When AlGaO3 (Cm) (+3% uniaxial strain along [001]) is calculated with GGA-PBEsol, the electron band mass is 0.31 m₀.
We ran PBE+D3(BJ) on In5Sb4Bi (R3m) (+1.6% biaxial strain in the (0001) plane) and found that its average volume per atom is 36.8 Å3/atom.
We ran MS2 on TaPb2LuO6 (R3) (remark: doubtful: it includes the strain energy of another functional's geometry) and found that its formation enthalpy is -2.36 eV atom⁻¹.
When α-Mg3Bi2 (P-3m1) is calculated with GGA-PBEsol, the average volume per atom is 27.5 Å3/atom.
We ran GGA-PBEsol on NbTaTiC3 (P-3m1) (P-3m1 order with 33% unlike pairs) (remark: doubtful: it includes the strain energy of another functional's geometry) and found that its formation enthalpy is -0.77 eV atom⁻¹.
When AgAsBr4 (R-3m) is calculated with PBE+D3(BJ), the formation enthalpy is -0.36 eV atom⁻¹.
We ran PET-OMat-S (machine-learned potential) on a free-standing 2D crystal of GaInTe2 and found that its average in-plane Young's modulus of the sheet is 43.70 N/m.
Experiment gives TiO2 (P42/mnm) a C11 of 271.4 GPa (rutile, single crystal, 298 K, adiabatic), a C12 of 177 GPa, a C13 of 146 GPa (rutile, 298 K), a C33 of 484 GPa (rutile, single crystal, 298 K, adiabatic) and a C44 of 124 GPa. When rutile TiO2 (P4_2/mnm) is calculated with PET-OMAD-S+D3(BJ) (machine-learned potential), the single-crystal elastic constant C11 is 45.97 GPa, the single-crystal elastic constant C12 is 425.3 GPa, the single-crystal elastic constant C13 is 161.8 GPa, the single-crystal elastic constant C33 is 483.2 GPa and the single-crystal elastic constant C44 is 119.1 GPa.